DFT results

Task: estimate the PBEsol result for Ni₃Te₂ (space group Cmcm, no. 63).
Answer: volume 15.9 Å³ per atom
As measured, Ni3Te2 (P21/m) has a volume of 17.41 Å³/atom (diffraction).

Task: estimate the LDA result for CoCu (space group P3m1, no. 156).
Answer: density of states within about 0.2 eV of the Fermi level 0.699 states/eV per atom, mean Fermi velocity 3.791 10⁵ m/s, spin polarisation near the Fermi level -50.32 %, largest spin moment on one atom 1.542 μB, magnetocrystalline anisotropy (positive for an easy axis) 0.084 meV/atom and magnetocrystalline anisotropy per volume (positive for an easy axis) 1.234 MJ/m³

Q: What does PBEsol give for H4FeO2Br2 (space group C2/m) (spins up-up-down-down)?
A: The magnetic moment is 0.00 μB per atom.

Task: estimate the AM05 result for Ca₂In₃Cu₂ (space group C2/m, no. 12) (remark: doubtful: it includes the strain energy of another functional's geometry).
Answer: formation energy -0.24 eV per atom

Task: estimate the r2SCAN+rVV10 result for α-NiMoO4 (space group C2/m) (+0.8% biaxial strain in the (001) plane) (remark: doubtful).
Answer: electron effective mass 1.90 electron masses

Q: What does PBEsol give for Sc₅HfLi₄ (space group P4/mmm, no. 123) (lattice parameters set to Sc₅HfCu₄ values)?
A: The elastic constant C33 is 94.23 GPa, the elastic constant C44 is 47.36 GPa, the Poisson's ratio (Hill average) is 0.321, the longitudinal speed of sound in a polycrystal is 5.338 km/s, the transverse speed of sound in a polycrystal is 2.744 km/s and the elastic Debye temperature is 351.4 K.

Task: estimate the evGW0@r2SCAN result for Ge₃Si₃N₈ (space group R3, no. 146).
Answer: calculated band gap 5.14 eV

Task: estimate the LDA result for MgLi₂SiS₄ (space group I-42m, no. 121).
Answer: hole mass (harmonic mean over directions) 1.418 m_e, shear modulus (Hill average) 18.27 GPa, Young's modulus (Hill average) 48.73 GPa, elastic constant C11 71.89 GPa and elastic constant C12 48.44 GPa

Q: What does PBEsol+SOC give for Mn4Se3S (space group P-43m) (remark: not the ground state)?
A: The density of states within about 0.2 eV of the Fermi level is 0.544 states/eV per atom, the largest spin moment on one atom is 4.242 μB and the largest orbital moment on one atom, in size is 0.015 μB.

Q: What does PET-OMat-S (machine-learned potential) give for NaAg2TlSe2 (space group P-3m1)?
A: The volume is 25.3 Å³ per atom.

Task: estimate the EAM (force field) result for Ni₂CuAl₄ (space group R3m, no. 160) (remark: doubtful: it relaxed to a cell whose proportions differ from the given one's by over 8%).
Answer: elastic constant C44 32.51 GPa, Poisson's ratio (Hill average) 0.325, longitudinal speed of sound in a polycrystal 5.166 km/s, transverse speed of sound in a polycrystal 2.628 km/s and elastic Debye temperature 360.2 K

Q: What does N12 give for MnGe₄Te₅ (space group I4, no. 79) (remark: not the ground state)?
A: The formation energy is 0.00 eV per atom.

Task: estimate the HSE06 result for CdMg3S4 (space group Pmm2).
Answer: formation energy -1.34 eV per atom

Task: estimate the MACE-MPA-0 (machine-learned potential) result for Zn₄O₃S (space group I-42m, no. 121).
Answer: bulk modulus 97 GPa

Task: estimate the LDA result for C₂₂H₁₂O₂ (space group P1, no. 1).
Answer: electron effective mass 1.60 electron masses

Q: What does HISS give for SrPtH₄ (space group Immm, no. 71) (shear strain of +3.38% between the [001] and [100] directions)?
A: The calculated smallest direct gap is 3.313 eV, the hole mass (harmonic mean over directions) is 0.573 m_e, the energy relative to the unstrained cell is 0.504 meV/atom and the shear stress is 0.389 GPa.